- MgAs2 in I4_122: r2SCAN E_form -0.4 eV per atom
- Ca2Au2Pb in P4/mbm: r2SCAN E_form -0.8 eV per atom
- Y12Pd5In in Immm: r2SCAN E_form -0.6 eV per atom
- Cu16Mg8Ge7IrTe32 in C2: r2SCAN+rVV10 E_form -0.3 eV per atom
- Bi3AsS6 in P2_1/m: r2SCAN E_form -0.3 eV per atom
- Sr3MgSe4 in P4/mmm: r2SCAN+rVV10 E_form -2.1 eV per atom
- SiSe2 in P21/c: rev-vdW-DF2 E_form -0.4 eV per atom; vs experiment: SiSe2 (phase not stated): formation enthalpy = -177.6 kJ/mol (single crystal, 298.15 K, fluorine combustion calorimetry)
- Sr2Cu2HfS5 in C2/m: r2SCAN E_form -1.6 eV per atom
- Bi3Se4 in R-3m: r2SCAN+rVV10 E_form -0.3 eV per atom; vs experiment: formation enthalpy = -204.5 kJ/mol (powder, 298 K, EMF of concentration cells)
- TbMgSb in I4/mmm: r2SCAN+rVV10 E_form -0.9 eV per atom
- Zr2Mn3Ni in P6_3/mmc: r2SCAN E_form -0.2 eV per atom
- ScCuSn in P6_3mc: r2SCAN E_form -0.6 eV per atom
- LiY3Al2 in P-3m1: r2SCAN E_form -0.3 eV per atom
- Mg2IrCu3 in R-3m: PBEsol E_form -0.2 eV per atom
- α-La2W2O9: r2SCAN+rVV10 E_form -3.1 eV per atom; vs experiment: formation enthalpy = -3707 kJ/mol
- Gd3In5O12 in Ia-3d: r2SCAN E_form -2.5 eV per atom
- Ba2PI in R-3m: r2SCAN E_form -1.7 eV per atom
- Y3CuO in Cmcm: PBEsol E_form -1.3 eV per atom
- Sr2PoO in P4/nmm: r2SCAN E_form -2.4 eV per atom
- ScZr in P-6m2: r2SCAN E_form 0.0 eV per atom
- Rh17S15 in Pm-3m: r2SCAN E_form -0.6 eV per atom
- BaBiHf7O16 in P1: r2SCAN0 E_form -3.5 eV per atom
- TiNi2 in I4/mmm: r2SCAN E_form -0.4 eV per atom
- ordered Cd0.2Zn0.8Se in I-4m2: r2SCAN E_form -0.8 eV per atom
- Cr4Al in I4/mmm: r2SCAN E_form -0.1 eV per atom
- Y2Pd2Ge3 in Cmcm: r2SCAN E_form -0.9 eV per atom
- SrMg14FeSi8O32 in P-1: r2SCAN+U E_form -3.1 eV per atom
- RbNaSe2O7 in P-1: r2SCAN E_form -1.2 eV per atom
- Sb(N3)3 in R-3: r2SCAN+rVV10 E_form 0.6 eV per atom
- BaGaN in P4/nmm: r2SCAN E_form -0.6 eV per atom
- K2TiS3 in C2/c: r2SCAN E_form -1.6 eV per atom
- ScZr2Ga2 in P4/mbm: r2SCAN E_form -0.6 eV per atom